BaPdAs (space group P63/mmc), (10-11) surface by r2SCAN+rVV10 -> work function Φ 3.05 eV
adamite (Zn2AsO5H) by r2SCAN+rVV10 -> total magnetic moment per atom 0.00 μ_B/atom
Si grown at 900 °C and doped with Ga to 10^19.35 cm⁻³ by VASP (PBEsol with hybrid band edges) -> log₁₀ of the hole density in cm⁻³ 19.35, common logarithm of the solubility per cubic centimeter 19.47, dopant supersaturation -0.0560 eV
Y2RuPd intermetallic (space group No. 225) by r2SCAN+rVV10 -> D_calc 7.96 g cm⁻³, energy relative to competing phases 41 meV per atom, cohesive energy 5.57 eV atom⁻¹, electronic DOS g(EF) 0.40 per eV per atom
Si: the Si(001) surface with 3 Cl, 1 P and 1 Si added, structure 78543f by our DFT code (PBEsol) -> E − E_initial -1.86 eV
AlIn3As3Sb on AlGa3Sb4 (ε = +1%) with cation-first stacking by our DFT code (PBE) (remark: positive if it keeps its carrier in the second material) -> VBO 0.444 eV, conduction-band offset ΔEc -0.451 eV
Sr–As in 25 nm of Ga20In16N36 by VASP (PBE+U) -> trap energy measured from the top of the valence band 1.068 eV, log₁₀ of the SRH-limited carrier lifetime -8.76 s, log₁₀ IQE at 10 A/cm² -0.467 %
double perovskite MgBa2TeO6 by HSE06 -> calculated electronic band gap 3.94 eV
TaCu3Te2Se2(110) surface (space group No. 35) by r2SCAN+D4 -> valence band maximum below the vacuum level 4.57 eV
SrCu2 intermetallic (space group No. 191), (10-12) surface plane by PBE -> E_surf 0.76 J m⁻²
Zn2As2S (space group P2221) by r2SCAN+rVV10 -> D_calc 4.67 g cm⁻³, energy relative to competing phases 99 meV per atom, cohesive energy 2.92 eV atom⁻¹
BaNi2Ge2 (space group I4/mmm), (103) surface, no spin by PBE -> work function Φ 3.22 eV
Na2Y8Au9 intermetallic (space group No. 139) by r2SCAN+rVV10 -> formation energy -0.79 eV atom⁻¹
CuAlSeS (space group I212121), (101) surface by HSE06, with the vacuum from r2SCAN+rVV10 -> ionization potential from the HSE06 hybrid functional 6.17 eV, depth of the HSE06 conduction band minimum below the vacuum level 3.52 eV
stibioclaudetite (SbAsO3) by rev-vdW-DF2 -> total magnetic moment per atom 0.00 μ_B/atom
Na3DyCl6 (sodium dysprosium chloride) (space group No. 14) by r2SCAN+rVV10 -> average volume per atom 24.2 Å³ per atom [expt.: volume = 25.48 Å³/atom (293 K, diffraction)]
NaCa2PdH5 (sodium calcium palladium hydride) (space group No. 140) by r2SCAN -> formation energy -0.53 eV atom⁻¹
LuY2Pt intermetallic (space group No. 62), interstitial H atom (H_i) by r2SCAN -> H–host binding energy for a single guest atom 1.18 eV, volume occupied by a single inserted H atom 0.6 Å3, Δμ_tot of the cell upon incorporation of a single H atom -1.37 μ_B
KRaBaPt (space group P3m1) by r2SCAN -> average volume per atom 54.5 Å³ per atom
Cu2TiSn intermetallic (space group No. 194) by r2SCAN -> total magnetic moment per atom 0.00 μ_B/atom
CsSnI3 (space group Cmcm) by r2SCAN+rVV10 -> total magnetic moment per atom 0.00 μ_B/atom
MgBr2 (space group P-3m1) by DD-RSH-CAM with spin-orbit coupling -> calculated electronic band gap 7.03 eV [expt.: band gap = 8.2 eV]
Pd2Ag3Au4 intermetallic (space group No. 8) by r2SCAN+rVV10 -> average volume per atom 16.5 Å³ per atom
diamond (C), doped with 10^19 cm⁻³ B and 10^18.5 cm⁻³ P, grown at 1300 °C by VASP (PBEsol) -> log₁₀ of the hole density in cm⁻³ 16.85, acceptor ionisation energy 0.253 eV, dopant supersaturation 2.28 eV